| Compound | Space group | Functional | Formation energy [eV/atom] | measured |
|---|---|---|---|---|
| BaFe₂O₃ | Immm | r²SCAN+U | -1.95 | - |
| yttrium orthocobaltite | Pnma | GGA-PBE | -2.28 | - |
| ordered Ba₀.₅Ca₀.₅Cl₂ | P2₁2₁2₁ | r²SCAN+rVV10 | -2.87 | - |
| Zr2Co2In | P4/mbm | r2SCAN meta-GGA | -0.35 | - |
| Re₂SbO₆ | C2/c | GGA-PBE | -1.47 | - |
| Ruddlesden-Popper Sr2TiO4 | I4/mmm | r2SCAN meta-GGA | -3.36 | formation enthalpy = -2288 kJ/mol (298 K, Kubaschewski's thermochemical tables) |
| SrCu₅Ge₃ | Cmcm | r2SCAN meta-GGA | -0.20 | - |
| TiRu2Zn | Fm-3m | r2SCAN meta-GGA | -0.38 | - |
| Ba₈(O₂)₉ | Immm | r2SCAN meta-GGA | -1.86 | - |
| strontium thioaluminate | Cccm | GGA-PBE | -1.47 | - |
| Pd₂AgGa | I4/mmm | r2SCAN meta-GGA | -0.40 | - |
| BaSr3Nb2Mo2O12 | P-4 | r2SCAN meta-GGA | -2.91 | - |
| ScBe₂CN | C2/m | r2SCAN meta-GGA | -0.97 | - |
| BaCuTe₂ | P2₁/c | r2SCAN meta-GGA | -1.01 | - |
| Li₂IrCuZn₂ | P-3m1 | r2SCAN meta-GGA | -0.25 | - |
| Hg2Ti4N3 | P-3m1 | r2SCAN meta-GGA | -1.34 | - |
| C15b NdMgNi₄ | - | GGA-PBE | -0.32 | - |
| AuBe5-type LuCu₅ | - | r2SCAN meta-GGA | -0.19 | formation enthalpy = -112.8 kJ/mol (powder, direct synthesis calorimetry) |
| WOsPt | Pnma | r2SCAN meta-GGA | -0.18 | - |
| TlCr(SO₄)₂ | P-3m1 | r2SCAN meta-GGA | -1.61 | - |
| ordered Cs₀.₂₅Rb₀.₅K₀.₂₅S | C2 | r²SCAN+rVV10 | -1.10 | - |
| ordered Cs₀.₅Na₀.₅Co₂As₂ | P4/mmm | r2SCAN meta-GGA | -0.34 | - |
| wolframite-type manganese(II) molybdate | P2/c | r2SCAN meta-GGA | -2.16 | MnMoO4 (C2/m): formation enthalpy = -290.7 kcal/mol (298 K) |
| Cs₂AgFeF₆ | P4/mmm | r²SCAN+U | -2.56 | - |
| AgBeSi₃P₅ | P1 | HSEsol | -0.27 | - |
| RaMg₂Cl₆ | P-31m | r²SCAN+rVV10 | -2.44 | - |
| calcium bismuth tantalate | Fmm2 | r2SCAN meta-GGA | -2.57 | - |
| Ca₂TiSiO₆ | Fm-3m | r²SCAN+U | -3.32 | - |
| NiMnS2 | Pmc21 | r2SCAN meta-GGA | -0.73 | - |
| Cs₃CuF₅ | C2/c | r2SCAN meta-GGA | -2.49 | - |
| Lu₂U₃O₁₀ | C2/m | r2SCAN meta-GGA | -3.73 | - |
| KMnBr₄ | P-1 | r2SCAN meta-GGA | -1.29 | - |